SrSn3Ti4O12 [Amm2], at 16 GPa by DFT-HSE06 -> calculated lowest direct bandgap 1.782 eV
orthorhombic CuSrO<sub>2</sub>, -2% [010] uniaxial strain by DFT-HSE06 (remark: doubtful) -> calculated VBM–CBM gap 0.42 eV [expt.: CuSrO2 (Cmcm): optical gap = 1.42 eV (roughly, for light polarised along the Cu–O chains, at 300 K, by optical absorption and photoreflectance, on a single crystal)]